DFT-HSE06 gives As2Ba2Se5 in P2_1 a computed direct gap Eg^dir of 1.70 eV and a computed Eg (with SOC) of 1.59 eV. Measurements on it find a band gap of 1.45 eV (monoclinic As2Ba2Se5 type, powder, diffuse reflectance). DFT-HSE06 predicts that S6Sb3Y in P2_1/m has a computed direct gap Eg^dir of 1.53 eV. HSE06+D3 predicts that tavorite-type FLiO4PV has a computed direct gap Eg^dir of 3.22 eV, a ρ of 3.37 g cm⁻³ and a signed distance to the hull of all other phases (positive above) of -4 meV atom⁻¹. DFT-HSE06 gives Cu2Te in Fm-3m a computed direct gap Eg^dir of 0.89 eV. DFT-HSE06 gives AgCrSe2 in R3m a computed direct gap Eg^dir of 1.93 eV and a computed Eg (with SOC) of 1.10 eV. Experiment gives it a band gap of 0.5 eV (ordered layered phase, single crystal, optical conductivity from reflectivity). Experiment gives AgCrSe2 (R3m) a smallest direct gap of 0.84 eV (film, 100 nm, optical absorption edge). HSEsol predicts that CaSb2Te4 in R-3m has a computed direct gap Eg^dir of 0.79 eV, a computed Eg (with SOC) of 0.43 eV, a ρ of 5.90 g cm⁻³ and a signed distance to the hull of all other phases (positive above) of 43 meV atom⁻¹. DFT-HSE06 gives Al2CaO4 in C2 a computed direct gap Eg^dir of 6.13 eV. r2SCAN+U predicts that FeS6Ta2 in P1 has a computed direct gap Eg^dir of 0.64 eV. DFT-HSE06 predicts that Na4Al3Si3O12(OCN) in Ccc2 has a computed direct gap Eg^dir of 6.03 eV. DFT-HSE06 predicts that dugganite-type O14Pb3TeV2Zn3 has a computed direct gap Eg^dir of 4.78 eV. DFT-HSE06 gives Ga4O15Sr6Y2 in P2/c a computed direct gap Eg^dir of 5.28 eV. DFT-HSE06 gives Hg3BeTe4 in P-43m a computed direct gap Eg^dir of 0.93 eV. DFT-HSE06 predicts that Ba2MnTe3 in Pnma has a computed direct gap Eg^dir of 2.05 eV and a computed Eg (with SOC) of 1.92 eV. DFT-HSE06 predicts that ordered Hg0.25Cd0.75Te in P-43m has a computed direct gap Eg^dir of 1.12 eV. When Hg0.25Cd0.75Te (alloy, F-43m) is measured, the optical gap is 1.15 eV (film, electrodeposited as x = 0.72, annealed at 300 C with Hg loss, optical absorption). DFT-HSE06 gives O11Sr4V4 in C2/c a computed direct gap Eg^dir of 1.68 eV, a ρ of 5.19 g cm⁻³ and a signed distance to the hull of all other phases (positive above) of 36 meV atom⁻¹. DFT-HSE06 gives CdGe2P4Zn in I-4 a computed direct gap Eg^dir of 1.89 eV, a ρ of 4.36 g cm⁻³ and a signed distance to the hull of all other phases (positive above) of 10 meV atom⁻¹.